DFT results

compound  symmetry  case  functional  result  experimental value
Al  Fm-3m  -3.6% uniaxial strain along [111]  WC  near-Fermi-level density of states (DOS, window half-width ≈ 0.2 eV) 0.371 states/eV per atom; mean carrier speed at the Fermi energy 14.87 10⁵ m/s; Drude plasma energy ħω_p averaged over directions 12.45 eV; free-carrier plasma energy in the ab plane 12.66 eV; free-carrier plasma energy in the c direction 12.02 eV; orientation-averaged ρλ product 5.025 10⁻¹⁶ Ω m²  unstrained Al (Fm-3m): plasma energy 14.76 eV (Drude fit to measurements, epsilon infinity taken as 1), plasma energy 14.98 eV, product of resistivity and mean free path 7.6 10⁻¹⁶ Ω m² (single crystal, by Fuchs' model, residual resistivity against thickness)
TiV2Ga4  I4/mmm, No. 139  -  DFT (LDA)  near-Fermi-level density of states (DOS, window half-width ≈ 0.2 eV) 0.369 states/eV per atom  -
MoIrAl  Imma, No. 74  -  DFT (r2SCAN)  near-Fermi-level density of states (DOS, window half-width ≈ 0.2 eV) 0.681 states/eV per atom; Drude plasma energy ħω_p averaged over directions 4.566 eV; orientation-averaged ρλ product 10.79 10⁻¹⁶ Ω m²  -
TiRu2NiAl2  Cmmm, No. 65  in the TiRu2RhAl2 lattice  r2SCAN+rVV10  near-Fermi-level density of states (DOS, window half-width ≈ 0.2 eV) 0.235 states/eV per atom  -